DFT results

HoAu3 in Pmma by GGA-PBE (remark: 4f moments left out) → net spin moment 0.00 μB per atom
ReO(PO₄) in C2/c by r²SCAN → volume per atom 12.0 Å³/atom
NaYMgSe₃ in R3m by r²SCAN+rVV10 → volumetric mass density 4.04 g/cc, formation energy ΔE_cp relative to the most competing phases 30 meV/atom, cohesive energy of the solid 4.36 eV/atom
CsRbNi₂F₆ in Fm3̄m by r²SCAN+U → E_f -2.60 eV/atom
Al2V6O9 in C2/m by r²SCAN+U → maximum on-site magnetic moment 2.15 Bohr magnetons, saturation magnetisation μ_0M_s 0.00 T, magnetic energy difference ΔE = E_other − E_FM (lowest-energy other order) -346 meV per magnetic atom
Tl₃TaSe₄ (thallium tantalum selenide) in P4̄3m by r²SCAN → E_f -0.62 eV/atom
Eu₂PdSi₃ in P6/mmm by r²SCAN → maximum on-site magnetic moment 6.76 Bohr magnetons, saturation magnetisation μ_0M_s 0.63 T, magnitude of the spin polarisation of the Fermi-level density of states 57 %, magnetic energy difference ΔE = E_other − E_FM (lowest-energy other order) -12 meV per magnetic atom
WReB in Fmmm by r²SCAN → volumetric mass density 17.78 g/cc, formation energy ΔE_cp relative to the most competing phases 29 meV/atom, cohesive energy of the solid 7.48 eV/atom, density of states at the Fermi level 0.56 per eV per atom
Fe2InCrSe6 in P21/m by r²SCAN (remark: the magnetic order is undecided) → net spin moment 0.30 μB per atom
Co₂Pd₂Pt in I4/mmm, double counting: fixed, kelvin: 600 by PBEsol+DMFT at 600 K with a fixed double counting, paramagnetic → DMFT gap in the paramagnetic phase 0.0 eV, largest persistent on-site moment along one axis in the paramagnetic DMFT solution 1.8 Bohr magnetons, maximum root-mean-square z component of the instantaneous local moment in DMFT 1.97 Bohr magnetons
LiMnF₃ in R3c by r²SCAN+U → net spin moment 0.00 μB per atom
K₂Se₃ (potassium triselenide) in Cmc2₁ by DD-r²SCANH with spin-orbit coupling → DD-r2SCANH minimum direct gap minus fundamental gap 0.10 eV
Rb2LiMoCl6 in R-3m by PBEsol+DMFT at 600 K, paramagnetic → largest persistent on-site moment along one axis in the paramagnetic DMFT solution 2.8 Bohr magnetons, PM-phase electronic gap within DMFT 1.8 eV
LaTiO₃ (lanthanum titanium trioxide) in R3̄c by a learned potential, harmonic, on a structure that the potential relaxed and DFT didn't → minimum optical mode frequency at Γ from a machine-learning force field (MLFF, imaginary modes negative) 56 cm⁻¹, highest zone-centre mode wavenumber from an ML force field neglecting LO/TO splitting 699 cm⁻¹, minimum phonon frequency over cell-doubling q-points with a machine-learned interatomic potential (negative values denote imaginary frequencies) -40 cm⁻¹, largest imaginary phonon frequency from a machine-learning potential (given as negative, 0 if none) -51 cm⁻¹, upper limit of the phonon spectrum predicted by an ML potential 699 cm⁻¹ [measured: LaTiO3 (Pnma): highest zone-centre phonon 655 cm⁻¹ (300 K, polarized micro-Raman)]
Ca2NbN3 in Cmc21 by GGA-PBE → volume per atom 16.4 Å³/atom
TiFeBe₄ in P6̄m2 by r²SCAN → volumetric mass density 3.76 g/cc, cohesive energy of the solid 4.24 eV/atom, density of states at the Fermi level 0.12 per eV per atom